We ran PBEsol on MoNiAl₂ (Fm3̄m, no. 225) ((001) plane strained biaxially by +3%) and found that its density is 6.322 g/cm³, its mean distance to the nearest neighbour is 2.613 Å, its shortest distance from Mo to its first shell of neighbours is 2.613 Å, its longest distance from Mo to its first shell of neighbours is 2.613 Å and its strain normal to the (001) plane is -3.100 %.
When TiRu₃ (Pm3̄m, no. 221) is calculated with r2SCAN, the density is 10.42 g/cm³, the mean distance to the nearest neighbour is 2.705 Å, the lattice constant a is 3.825 Å and the mean distance from the Ru site to its 12 nearest neighbours is 2.705 Å.
When Hg₂GeSiBi₄ (I4̄, no. 82) is calculated with r2SCAN, the density is 8.043 g/cm³, the mean distance to the nearest neighbour is 2.767 Å, the lattice constant a is 6.617 Å, the lattice constant c is 12.62 Å and the mean distance from the Bi site to its 4 nearest neighbours is 2.824 Å.
We ran r2SCAN on Ta₂Se₅ (Cmmm, no. 65) and found that its density is 6.333 g/cm³, its mean distance to the nearest neighbour is 2.502 Å, its lattice constant a is 5.135 Å, its lattice constant b is 15.53 Å, its lattice constant c is 4.977 Å and its mean distance from the Se site to its first shell of neighbours is 2.540 Å.
We ran r2SCAN on WRuIrRh (Pmmm, no. 47) and found that its density is 16.98 g/cm³, its mean distance to the nearest neighbour is 2.702 Å, its lattice constant a is 3.808 Å, its lattice constant b is 3.834 Å, its lattice constant c is 3.887 Å and its mean distance from the Rh site to its 12 nearest neighbours is 2.717 Å.
When CaTiSnO5 (C2/c) is calculated with HSE06, the density is 4.458 g/cm³, the mean distance to the nearest neighbour is 1.977 Å, the lattice constant a is 6.924 Å, the lattice constant b is 9.177 Å, the lattice constant c is 7.374 Å and the β of the conventional cell is 114.3 °.
We ran HSE06 on Ti₃SnO₈ (Immm, no. 71) and found that its density is 5.032 g/cm³, its mean distance to the nearest neighbour is 1.953 Å, its lattice constant a is 6.013 Å, its lattice constant b is 6.542 Å, its lattice constant c is 6.548 Å and its mean distance from Sn to its 6 nearest neighbours is 2.042 Å.
We ran r2SCAN on Cs₂TeS₂ (Cmc2₁, no. 36) and found that its density is 4.074 g/cm³, its mean distance to the nearest neighbour is 2.877 Å, its lattice constant a is 7.888 Å, its lattice constant b is 11.42 Å, its lattice constant c is 8.280 Å and its mean distance from Te to its 2 nearest neighbours is 2.413 Å. When it is measured, a = 7.834, b = 11.267, c = 8.23 Å (on the paper's own axes).
When MgHfRuAu (F4̄3m, no. 216) is calculated with r2SCAN, the density is 12.22 g/cm³, the mean distance to the nearest neighbour is 2.806 Å, the lattice constant a is 6.481 Å and the mean distance from the Au site to its 8 nearest neighbours is 2.806 Å.
When B1 gallium(III) arsenide is calculated with r2SCAN, the density is 6.354 g/cm³, the mean distance to the nearest neighbour is 2.664 Å, the lattice constant a is 5.327 Å and the mean distance from the As site to its 6 nearest neighbours is 2.664 Å. In the lab, GaAs (F-43m) shows a density of 5.32 g/cm³ (semi-insulating).
When ordered In₀.₅Ga₁.₅Te₅ (Cm, no. 8) is calculated with r2SCAN+D3(BJ), the density is 5.702 g/cm³, the mean distance to the nearest neighbour is 2.693 Å, the lattice constant a is 16.29 Å, the lattice constant b is 4.202 Å, the lattice constant c is 13.62 Å and the β of the conventional cell is 91.13 °.
When strontium orthogermanate (P2₁/m, no. 11) is calculated with r2SCAN, the density is 4.702 g/cm³, the mean distance to the nearest neighbour is 1.964 Å, the lattice constant a is 5.732 Å, the lattice constant b is 5.858 Å, the lattice constant c is 6.950 Å and the β of the conventional cell is 109.3 °.
When Ta4VN5 (P-6m2) is calculated with r2SCAN, the density is 13.53 g/cm³, the mean distance to the nearest neighbour is 2.187 Å, the lattice constant a is 2.907 Å, the lattice constant c is 14.17 Å and the mean distance from the V site to its 6 nearest neighbours is 2.128 Å.
We ran r2SCAN on Mg9InSi2 (P4/mmm) and found that its density is 2.697 g/cm³, its mean distance to the nearest neighbour is 2.999 Å, its lattice constant a is 4.294 Å, its lattice constant c is 13.02 Å and its mean distance from the Si site to its 12 nearest neighbours is 3.013 Å.
We ran r2SCAN on Ga₅N₄As (R3m, no. 160) and found that its density is 6.001 g/cm³, its mean distance to the nearest neighbour is 1.990 Å, its lattice constant a is 3.320 Å, its lattice constant c is 41.70 Å and its mean distance from the As site to its 4 nearest neighbours is 2.332 Å.
When YAu₂In₂ (I4/mmm, no. 139) is calculated with r2SCAN, the density is 10.43 g/cm³, the mean distance to the nearest neighbour is 2.839 Å, the lattice constant a is 4.210 Å, the lattice constant c is 12.80 Å and the mean distance from the Y site to its 16 nearest neighbours is 3.544 Å.
When TlAlNP (Pmc21) is calculated with r2SCAN, the density is 6.309 g/cm³, the mean distance to the nearest neighbour is 2.117 Å, the lattice constant a is 3.816 Å, the lattice constant b is 6.446 Å, the lattice constant c is 5.914 Å and the mean distance from the Tl site to its 2 nearest neighbours is 2.345 Å.
We ran r2SCAN on potassium hexafluoronickelate (Fm3̄m, no. 225) and found that its density is 3.233 g/cm³, its mean distance to the nearest neighbour is 2.020 Å, its lattice constant a is 8.018 Å and its mean distance from the K site to its 12 nearest neighbours is 2.843 Å. Measurements on it find a = 8.11 Å (cubic).
We ran r2SCAN on Ti₂MoRu (P4/mmm, no. 123) and found that its density is 8.081 g/cm³, its mean distance to the nearest neighbour is 2.681 Å, its lattice constant a is 3.091 Å, its lattice constant c is 6.296 Å and its mean distance from the Ru site to its 14 nearest neighbours is 2.857 Å.
We ran PBEsol on Ti₄Si₃GeTe₄ (I4̄2m, no. 121) and found that its density is 6.400 g/cm³, its mean distance to the nearest neighbour is 2.660 Å, its lattice constant a is 5.083 Å, its lattice constant c is 17.25 Å, its mean distance from Ge to its 8 nearest neighbours is 2.615 Å and its mean distance from Si to its 8 nearest neighbours is 2.606 Å.
When BeHg₄Se₅ (I4̄, no. 82) is calculated with HSE06, the density is 7.605 g/cm³, the mean distance to the nearest neighbour is 2.457 Å, the lattice constant a is 9.391 Å, the lattice constant c is 5.973 Å and the mean distance from the Se site to its first shell of neighbours is 2.457 Å.
We ran r2SCAN on MnMg₃Se₄ (P4̄2m, no. 111) and found that its density is 3.535 g/cm³, its mean distance to the nearest neighbour is 2.558 Å, its lattice constant a is 5.930 Å, its lattice constant c is 5.927 Å and its mean distance from the Mg site to its 4 nearest neighbours is 2.573 Å.
We ran r2SCAN on Sr₂Zn₃CdGe₂Si₂ (C2, no. 5) and found that its density is 5.550 g/cm³, its mean distance to the nearest neighbour is 2.672 Å, its lattice constant a is 6.248 Å, its lattice constant b is 10.48 Å, its lattice constant c is 6.261 Å and its β of the conventional cell is 90.18 °.
We ran PBEsol on Lu₂FeZnO₆ (R3̄, no. 148) and found that its density is 8.860 g/cm³, its mean distance to the nearest neighbour is 1.947 Å, its lattice constant a is 5.411 Å, its lattice constant c is 12.57 Å and its mean distance from the Lu site to its 9 nearest neighbours is 2.500 Å.